Relaxed structures from a DFT study of Ge (Fd-3m) with S on 1.56% of the Ge sites (6.8×10²⁰ cm⁻³); periodic array of neutral dopants, at the undoped r2SCAN lattice

They can include metastable forms, forms that only their symmetry keeps from distorting, and reference structures, such as a clean host or a free molecule. Many lattices were held, and may come from another functional.

A doped cell (63 Ge and 1 S atoms), relaxed in r2SCAN on the undoped crystal's lattice:
64
Lattice="11.353 0 0 0 11.353 0 0 0 11.353" pbc="T T T"
Ge 0.714 0.724 0.714
Ge 6.381 0.695 0.714
Ge 3.554 3.55 0.712
Ge 9.239 3.552 0.714
Ge 0.712 6.392 0.712
Ge 6.384 6.38 0.712
Ge 3.542 9.222 0.712
Ge 9.209 9.22 0.714
Ge 4.968 2.129 2.127
Ge 10.645 2.131 2.138
Ge 2.129 4.968 2.129
Ge 7.804 4.966 2.127
Ge 4.966 7.805 2.129
Ge 10.644 7.806 2.127
Ge 2.127 10.643 2.127
Ge 7.803 10.641 2.138
Ge 3.548 0.71 3.548
Ge 9.224 0.71 3.548
Ge 6.384 3.55 3.542
Ge 3.548 6.386 3.548
Ge 9.224 6.386 3.548
Ge 0.712 9.222 3.542
Ge 0.712 3.55 3.554
Ge 6.384 9.222 3.554
Ge 2.127 2.129 4.968
Ge 7.803 2.131 4.958
Ge 4.966 4.968 4.966
Ge 10.644 4.966 4.968
Ge 2.129 7.805 4.966
Ge 7.804 7.806 4.968
Ge 4.968 10.643 4.968
Ge 10.645 10.641 4.958
Ge 0.714 0.695 6.381
Ge 6.381 0.724 6.381
Ge 3.542 3.55 6.384
Ge 9.209 3.552 6.381
Ge 0.712 6.38 6.384
Ge 6.384 6.392 6.384
Ge 3.554 9.222 6.384
Ge 9.239 9.22 6.381
Ge 4.958 2.131 7.803
Ge 10.688 2.174 7.76
Ge 2.127 4.966 7.804
Ge 7.803 4.976 7.803
Ge 4.968 7.806 7.804
Ge 10.645 7.796 7.803
Ge 2.138 10.641 7.803
Ge 7.76 10.598 7.76
Ge 3.548 0.71 9.224
S 9.224 0.71 9.224
Ge 0.714 3.552 9.239
Ge 6.381 3.552 9.209
Ge 3.548 6.386 9.224
Ge 9.224 6.386 9.224
Ge 0.714 9.22 9.209
Ge 6.381 9.22 9.239
Ge 2.138 2.131 10.645
Ge 4.968 4.966 10.644
Ge 10.645 4.976 10.645
Ge 2.127 7.806 10.644
Ge 7.803 7.796 10.645
Ge 4.958 10.641 10.645
Ge 7.76 2.174 10.688
Ge 10.688 10.598 10.688
